Simulation summary

[PBE+U] LiV4Cr3O12 [P1]: volume = 10.5 Å³/atom
[DFT-PBEsol] MnRh [Pm-3m]: volume = 13.4 Å³/atom [measured: volume 14.10 Å³/atom (diffraction)]